[DFT (r2SCAN)] rock-salt HfC (space group Fm-3m), +1% biaxial strain in the (001) plane, other dimensions held: calculated E_gap = 0.00 eV
[DFT (r2SCAN)] sinoite (Si2N2O), (010) in-plane biaxial strain of -2%: calculated E_gap = 5.97 eV
[hybrid DFT (HSE06)] ordered W0.5Mo0.5Se2, sheet, uniaxial strain ε_xx = +2.25%, x ∥ shortest lattice vector: calculated E_gap = 2.03 eV
[hybrid DFT (HSE06)] AlCl3 (space group C2/m), +1.5% biaxial strain in the (001) plane: calculated E_gap = 6.58 eV
[TASK] InSe (space group R3m, #160), P = 1.5 GPa: calculated E_gap = 1.41 eV; vs experiment: InSe (γ, R3m) at ambient pressure: band gap 1.26 eV (single crystal, 300 K, direct)
[PBE0@PBE] ZrSi4C5 (space group P3m1, #156): calculated E_gap = 2.16 eV
[PBE+D3(BJ)] ordered Cd0.25Hg0.75Br2 (space group P-42m, #111): calculated E_gap = 1.49 eV
[PBEsol0] TiO2 (space group Pnma, #62): calculated E_gap = 5.19 eV; vs experiment: TiO2 (phase not stated): band gap 3.0 eV (bulk)
[rVV10] VMoBr6 (space group P-31m, #162): calculated E_gap = 0.00 eV
[PBE+D3(BJ)] As4S3Te3 (space group R3m): calculated E_gap = 0.28 eV
[HSE06@PBE] PbZnS2 (space group R3m, #160): calculated E_gap = 1.35 eV
[mBJ] perovskite MgGeO3 (space group Pnma, #62), +3% strain along the [001] axis, no transverse cell relaxation: calculated E_gap = 4.29 eV; vs experiment: unstrained MgGeO3 (Pbca): optical gap 5.68 eV (polycrystal, 295 K, diffuse reflectance)